crystal, space group, system, functional, remark, mean atomic volume [Å³/atom], expt.
ordered W0.75Mo0.25Ge0.25Si1.75, Imm2, -, PET-OMat-S (machine-learned potential), -, 13.9, -
monoclinic Nb6C5, C2/m, -, SevenNet-l3i5 (machine-learned potential), -, 12.4, volume = 12.00 Å³/atom (diffraction)
mohite (dicopper tin trisulfide), -, -3% biaxial strain in the (001) plane, PW91, -, 20.1, "unstrained Cu2SnS3 (Cc): volume = 20.06 Å³/atom (293 K, diffraction)"
lanthanum scandium oxide (LaScO3), P3m1, -, DFT-LDA, -, 13.1, LaScO3 (Pnma): volume = 13.31 Å³/atom (diffraction)
Zn3S2Se, P-3m1, -, DFT (PBEsol), -, 16.6, -
Ti6GaBSb, P-6, at 12 GPa, DFT (PBE), -, 14.9, -
ordered AgAuTe0.5Se0.5, Amm2, -, PET-OMAD-S (machine-learned potential), doubtful: it relaxed to a cell whose proportions differ from the given one's by over 8%, 22.8, -
ordered Hg0.4Zn0.6S0.4Se0.6, R3m, -, AM05, -, 24.5, -
TiVCSi, R3m, -, r2SCAN meta-GGA, -, 12.2, -
epsilon-ZrH2, I4/mmm, -, DFT (PBEsol), -, 8.9, volume = 9.13 Å³/atom (diffraction)
ordered In0.25Ga0.75P0.5As0.5, Pmm2, +0.5% biaxial strain in the (001) plane, MACE-MPA-0 (machine-learned potential), -, 23.8, -
Hg2ZnSe3, P3m1, -, Stillinger-Weber (force field), -, 26.2, -
ordered Cd0.5Mg0.5SnO2, Pmm2, at 6 GPa, PBE+D3(BJ), -, 14.6, -
La2BiFeO6, P-6m2, -, RPBE, -, 17.0, -
GeSi3C3Sn, Pm, +0.75% uniaxial strain along [001], DFT (PBE), -, 14.4, -
Zr3GeO8, Amm2, -, SevenNet-l3i5 (machine-learned potential), -, 11.6, Zr3GeO8 (I-42m): volume = 10.91 Å³/atom (diffraction)
Ge5Si, P3m1, at 1 GPa, GFN1-xTB (tight binding), -, 23.6, -
chalcopyrite zinc germanium diarsenide, -, -, PET-MAD-S 1.6 (machine-learned potential), -, 22.6, volume = 22.40 Å³/atom (diffraction)
InAlO3, Pm-3m, -, MS2, -, 9.8, -
MnCo2, P-3m1, +2% uniaxial strain along [1-100], MEAM (force field), -, 11.4, -
FePdB2, Amm2, -, DFT (PBE), -, 9.3, -
alpha-germanium, -, -, SevenNet-0 (machine-learned potential), -, 23.8, "volume = 22.63 Å³/atom (298 K, diffraction)"
ZrO2, Pca21, -1% biaxial strain in the (001) plane, DFT (PBEsol), -, 11.1, unstrained ZrO2 (Pca21): volume = 11.28 Å³/atom (diffraction)
TiVC2, Imma, -, GFN1-xTB (tight binding), -, 9.1, -